DFT results

Q: What does DFT (PBE) give for Y₁₀FeAl₃ (P6₃/mmc)?
A: The maximum spin magnetic moment on a single atom is 0.000 Bohr magnetons.

Q: What does DFT (PBE) give for L10 NiPt (P4/mmm) (remark: doubtful)?
A: The maximum spin magnetic moment on a single atom is 0.738 Bohr magnetons and the energy relative to the CuPt-type phase is -40.27 meV atom⁻¹.
As measured, Ni0.5Pt0.5 (alloy, Fm-3m) has an ordered moment of 0.28 μB (for Ni, magnetic diffuse neutron scattering).